First-principles data

compound	space group	system	theory	computed band gap [eV]	expt.
Ti4VCN4	#71	biaxial ε∥ = -1.6%, (001) plane	PBEsol	0.00	-
Ca2AgPb	#38	-	r²SCAN	0.00	-
wurtzite silicon carbide	-	sheared by +2.25% between the [1-100] and [0001] axes	BLYP	2.67	unstrained SiC (2H, P63mc): band gap = 3.2 eV
InS (indium monosulfide)	-	2D sheet	r²SCAN	2.43	-
NbSSe	P-6m2	-	r²SCAN	0.00	-
TiSn3S3Se5	P3m1	-	PBEsol	0.18	-
Cd5Al3	#38	-	PBEsol	0.00	-
Mg3SeTe2	#187	-	GW (G₀W₀@PBE)	1.30	-
rock-salt LiCl	Fm-3m	-	PBE+D3(BJ)	6.65	band gap = 9.4 eV (NaCl structure)
CsO	Immm	-1% biaxial strain in the (100) plane	PBEsol	1.71	-
PbZrO2Se	#99	biaxial ε∥ = +1%, (100) plane	PBE0@PBE	3.73	-
15R-ZnS	R3m	started as R3m (form 2)	HSE06	3.42	ZnS (sphalerite, F-43m): band gap = 3.6 eV
Sr2InVO6	Fm-3m	-	PBE0	3.84	-
GeSi2C3	#186	-	GLLB-SC	3.22	-
Ba2TiSnO6	#25	-	HSE06	3.68	-
orthorhombic SiS2	Ibam	-1.5% uniaxial strain along [010]	HSE06	3.76	-
sellaite (magnesium fluoride)	-	-	HSE06@PBE	9.05	band gap = 12.4 eV (reflectance)
Pt4Pd2Si3	#38	sheared by +1.12% between the [010] and [100] axes	r²SCAN	0.00	-
ZrGe2Si3N8	#5	-	r²SCAN	2.39	-
In2Ga6Se5S3	#156	external pressure of 1.5 GPa	HSE06@PBE	1.50	-
Ag4CuInSn2	#6	biaxial ε∥ = -2%, (010) plane	TPSS	0.00	-
CuAu-ordered Al0.5Ga0.5As	-	-	PBEsol+D3	1.15	-
Cu2TlS2	I4/mmm	-	r²SCAN	0.00	-
ordered InAs0.5P0.5	#115	+1% axial strain in the [001] direction	PBE	0.00	-
ordered ZnS0.5Se0.5	#156	-	PBEsol+D3	1.69	-
ordered Si0.5Ge0.5	#8	sheared by +1.5% between the [001] and [010] axes	GFN1-xTB (tight binding)	0.27	Si0.5Ge0.5 (alloy, amorphous): optical gap = 1.43 eV (film, hydrogenated a-Si,Ge:H, about 50 at.% Ge, magnetron sputtered, Tauc plot)
As2Sb2S3Te3	-	2D sheet	PBE	0.31	-
scheelite-type CaMoO4	I41/a	-	HSE06@PBE	5.26	band gap = 3.87 eV (powder, optical band gap)
cubic perovskite BZO	-	biaxial ε∥ = +2.4%, (110) plane	PBEsol	2.81	unstrained BaZrO3 (Pm-3m): band gap = 4.93 eV (powder, diffuse reflectance)
In2MoO6	#136	in the Ga2MoO6 lattice	HSE06	2.84	-
SrCaPbTiO6	#82	biaxial ε∥ = -0.75%, (001) plane	PBE	1.82	-
ordered GaSe0.5S0.5	-	2D sheet	PBEsol+SOC	2.23	-